First-principles data

Crystal; Space group; Case; Method; Result; measured
Co2NiSi6 (cobalt nickel silicide); P-3m1, trigonal; -; PBEsol; "lattice constant a 3.773 Å; lattice constant c 9.191 Å"; -
ordered Bi2S1.5Te1.5; P1, triclinic; point defect V_{Te}[0] (next to 6 Bi), 30 atoms per supercell; LDA; "calculated widest gap near the Fermi level 0.321 eV; calculated gap between filled and empty levels 0.321 eV"; undoped Bi2S1.5Te1.5 (alloy, R-3m): band gap 0.2 eV (ARPES at 10-80 K)
HfTa3C4 (hafnium tantalum carbide); Pm-3m, cubic; point defect P_{C} (next to 2 Hf and 4 Ta), sublattice concentration 1/16; PW91; density of states within about 0.4 eV of the Fermi level 0.310 states/eV per atom; -
Ba2ZnO3 (barium zinc oxide); C2/c, monoclinic; (001) slab, slab thickness = 18.7 Å; PBEsol; "mean distance to the nearest neighbour 2.170 Å; distance between the film's outermost nuclei 17.45 Å; shortest distance between two atoms 1.919 Å"; -
6H-CdI2; P-3m1; sheet, 4 layers; revPBE+D3(BJ); ionization energy 6.2 eV; -
Al1 Ga1 In1 O6 Sc1; Cm, monoclinic; -; PBE; highest zone-centre vibration of the computed cell 716.1 cm⁻¹; -
HfSn2S6 (hafnium tin sulfide); -; 2D sheet; HSE06@PBE; electron affinity 5.4 eV; -
c-Si; -; -; LDA; volume 20 Å³/atom; volume 20.02 Å³/atom (diffraction)